Calculated properties

Within SevenNet-0 (machine-learned potential), As substituting for Se (site 7 of 7) in Nb2W2SSe7 (Pm) (1 in 14) (remark: doubtful: it includes the strain energy of another functional's geometry) is found to have a substitutional energy of 0.95 eV. Within r2SCAN, Pt3SnS4Se4 (#10) (remark: doubtful: it includes the strain energy of another functional's geometry) is found to have a formation energy from the elements of -0.40 eV atom⁻¹. AlGa2PAs2 (#44) was studied in PBE, where its lowest zone-centre optic mode frequency (negative when imaginary) equals 73.23 cm⁻¹. A neutral As vacancy (site 6 of 6) in GaAlAs2 (Cm) (36-atom cell, from the pure elements) was studied in PBEsol+D3(BJ) (remark: doubtful: it includes the strain energy of another functional's geometry), where its defect formation enthalpy ΔH_f equals 3.48 eV. Cadmium replacing zinc in ZnBeO2 (#156) (1 of 9 replaced) was studied in PBE, where its lattice parameter along the a axis equals 2.987 Å, its lattice parameter c equals 5.066 Å, its avg. dopant–NN distance (4 neighbors) equals 2.129 Å and its per-atom volume change ΔV/V_0 equals 2.099 %. InGaAlP3 (P3m1) was studied in PBE, where its m_e* equals 0.11 m_e. Within PBE, the (001) surface plane of bcc Nb (11.4 Å thin film) (remark: doubtful: it includes the strain energy of another functional's geometry) is found to have a surface energy γ of 2.39 J/m². In experiments on Nb (Im-3m), the mean surface energy is 2.1 J/m² (high temperature, near melting point). Ta2YLaO8 (#5) was studied in MACE-MPA-0 (machine-learned potential), where its VRH shear modulus G equals 61.23 GPa, its VRH-averaged elastic modulus E equals 160.0 GPa, its Poisson's ratio (Hill) equals 0.307, its longitudinal wave speed c_L in a polycrystal equals 5.434 km s⁻¹, its speed of sound (shear waves, polycrystal) equals 2.869 km s⁻¹ and its Debye temperature (elastic) equals 402.5 K. L10 AgAu (P4/mmm) was studied in PW91, where its incompressibility equals 110 GPa. rutile SnO2 was studied in CHGNet 0.3.0 (machine-learned potential), where its average volume per atom equals 12.6 Å^3/atom. Measurements on it find a volume of 11.91 Å³/atom (diffraction). Within LDA, PbBr2 (Pnma) is found to have a m_e* of 0.39 m_e. Within HSE06+D3(BJ), the (010) surface plane of GaIn2Sb2As (#8) (6.7 Å thin film) is found to have a calculated energy gap of 0.89 eV. Within PBEsol, K2AuP (Cmcm) is found to have an average volume per atom of 27.3 Å^3/atom. Experiment gives it a volume of 27.90 Å³/atom (diffraction). Within revTPSS, the (110) surface plane of InAlN2 (#123) (4.4 Å thin film) (remark: doubtful: it includes the strain energy of another functional's geometry) is found to have a surface energy γ of 0.83 J/m². Within SevenNet-0 (machine-learned potential), AlBAsSb (#160) (remark: doubtful: it relaxed to a cell whose proportions differ from the given one's by over 8%; without LO-TO splitting) is found to have a highest-frequency Γ mode without LO–TO splitting of 567 cm⁻¹. Within PBE, Zn substituting for Ni in PtNiGe (I-4m2) (12.5% Zn) is found to have a lattice parameter along the a axis of 3.826 Å, a lattice parameter c of 6.448 Å, an avg. dopant–NN distance (8 neighbors) of 2.632 Å and a per-atom volume change ΔV/V_0 of 1.619 %.